Calculated properties

DSH run on CsRbSbF5 (Amm2), +1.6% biaxial strain in the (100) plane, other dimensions held finished: calculated band gap = 8.58 eV
r2SCAN run on Ti4VPd3 (P4/mmm, #123) finished: calculated band gap = 0.00 eV
r2SCAN run on CaSe (P6_3/mmc, #194) finished: calculated band gap = 2.68 eV [experiment: CaSe (NaCl structure, Fm-3m): band gap 3.85 eV (2 K, indirect, X-Gamma)]
DD-r2SCANH run on Ba2SrH3O3Br3 (R3, #146) finished: calculated band gap = 7.14 eV
HSEsol run on AuCu2SbS4 (I-42m, #121), -2% uniaxial strain along [001] (remark: doubtful) finished: calculated band gap = 0.46 eV
TASK run on WN2 (P-6m2, #187) finished: calculated band gap = 1.30 eV
HSE06 run on ZnTe (F-43m, #216), +2.25% biaxial strain in the (111) plane finished: calculated band gap = 1.93 eV [experiment: unstrained ZnTe (F-43m): band gap 2.26 eV]
HSE06+D3(BJ) run on ordered W0.5Mo0.5S2 (P-6m2, #187), +4.5% biaxial strain in the (0001) plane, other dimensions held finished: calculated band gap = 0.52 eV [experiment: unstrained W0.5Mo0.5S2 (alloy, P63/mmc): band gap 1.4 eV (photoluminescence at ambient conditions)]
PBE0 run on AuCuHgSnS4 (I-4) finished: calculated band gap = 1.07 eV
DSH run on CdHgBe2Te4 (P3m1) finished: calculated band gap = 1.64 eV
rev-vdW-DF2 run on BaAg2SiTe3Se (Cm, #8) finished: calculated band gap = 0.00 eV
rev-vdW-DF2 run on InGa3AlN5 (R3m, #160) finished: calculated band gap = 0.80 eV
HSE06 run on A-type Gd2O3, +2.25% shear strain between [1-100] and [0001] (remark: doubtful: the k-points may have missed a band edge, or a crossing of bands) finished: calculated band gap = 5.49 eV [experiment: unstrained Gd2O3 (Ia-3): band gap 5.3 eV (approximate)]
HSE06 run on CaScPO (Pmma, #51) finished: calculated band gap = 0.71 eV
GAM run on CsBe4P3 (P4/mmm) finished: calculated band gap = 0.62 eV
r2SCAN+rVV10 run on Cd6S2Se3Te (P3m1, #156) finished: calculated band gap = 0.36 eV
r2SCAN run on Ba2PtCuSb2 (Amm2, #38) finished: calculated band gap = 0.00 eV
r2SCAN run on FeCo2Pb (Fm-3m), on the lattice of FeCo2Ge finished: calculated band gap = 0.00 eV
HSE06 run on Ag2ZnSiS4 (Pc, #7), -2% uniaxial strain along [001] finished: calculated band gap = 2.94 eV [experiment: unstrained Ag2ZnSiS4 (Pc): optical gap 3.28 eV (at an unstated temperature, by diffuse reflectance spectroscopy)]
B1WC run on KSbS2 (C2/c, #15), -1.5% uniaxial strain along [010] finished: calculated band gap = 2.39 eV [experiment: unstrained KSbS2 (C2/c): band gap 1.67 eV (polycrystal, 300 K, database entry flagged as not calculated)]
r2SCAN run on Nb4Ir4Ga2BiSb (I-4, #82) finished: calculated band gap = 0.62 eV
LDA run on MgCd2HgTe4 (P3m1) finished: calculated band gap = 0.43 eV
HSE06 run on Heusler MnPd2Ge (Fm-3m, #225) finished: calculated band gap = 0.00 eV
PBEsol0 run on Li2CuRh3S6 (R-3, #148) finished: calculated band gap = 2.25 eV
HSE06 run on BaYCuS3 (Cmcm, #63), +1.12% shear strain between [001] and [010] finished: calculated band gap = 2.15 eV
HSE06 run on Ag2LiGaF6 (Fm-3m, #225), on the lattice of K2LiGaF6 finished: calculated band gap = 4.21 eV
HSE06 run on LiCdGaTe3 (Cm, #8) finished: calculated band gap = 1.65 eV
HSE06 run on ordered Ta0.5Nb0.5Mo4 (P-1, #2) finished: calculated band gap = 0.00 eV
r2SCAN run on L10 VIr (P4/mmm), +0.5% biaxial strain in the (100) plane finished: calculated band gap = 0.00 eV
DSH run on Cl3F (Cmc2_1, #36), at 4 GPa finished: calculated band gap = 5.43 eV
MS2 run on V2Fe (P-3m1, #164), on the lattice of V2Ru finished: calculated band gap = 0.00 eV
LDA (VWN) run on Hf3NbN4 (P-6m2, #187) finished: calculated band gap = 0.00 eV